AlH2P3O10 (P21/c): theory against experiment

Volume: calculated: r2SCAN 11.02 Å³/atom | expt.: 11.01 Å³/atom (diffraction)